First-principles data

Within DFT (LDA), the Zr2IrP (010) surface [#11] (d_slab = 7.6 Å) is found to have a computed energy band gap of 0.00 eV.
Within r²SCAN+rVV10, Sb6S3Se2Te4 [Cm] is found to have a computed energy band gap of 0.34 eV.
Within DFT-PBEsol, the (100) surface of TaNbNi [Fddd] (3.8 Å film) is found to have a computed energy band gap of 0.00 eV.
The (100) surface of InAlAsSb [Pmmn] (12.5 Å film) was studied in HISS, where its computed energy band gap equals 0.00 eV.
the CsGdTe4 (100) surface [#125] (d_slab = 6.8 Å) was studied in DFT-HSE06, where its computed energy band gap equals 1.53 eV.
the BaZrP2 (11-20) surface [#166] (d_slab = 3.9 Å) was studied in DFT-HSE06, where its computed energy band gap equals 1.70 eV.
the HfNbTi3C5 (110) surface [#107] (d_slab = 8.8 Å) was studied in HSE12s, where its computed energy band gap equals 0.00 eV.
Fe2P-type Pt2Ge was studied in vdW-DF2, where its computed energy band gap equals 0.00 eV.
Within DFT-HSE06, HfZrN2O [#107] is found to have a computed energy band gap of 2.85 eV.
The (100) surface of NiSeO3 [Pnma] (5.8 Å film) was studied in DFT-r2SCAN (remark: not the ground state), where its computed energy band gap equals 1.67 eV.
wurtzite cadmium selenide [#186] was studied in HSE06@PBE, where its computed energy band gap equals 1.39 eV. Experiment gives it a band gap of 1.7 eV (bulk).
Within DFT-r2SCAN, the (100) facet of silver antimony sulfide (AgSbS2) [#62] (d_slab = 9.3 Å) is found to have a computed energy band gap of 1.13 eV. Experiment gives bulk AgSbS2 (miargyrite, monoclinic, Cc) a band gap of 1.72 eV (powder, diffuse reflectance spectroscopy).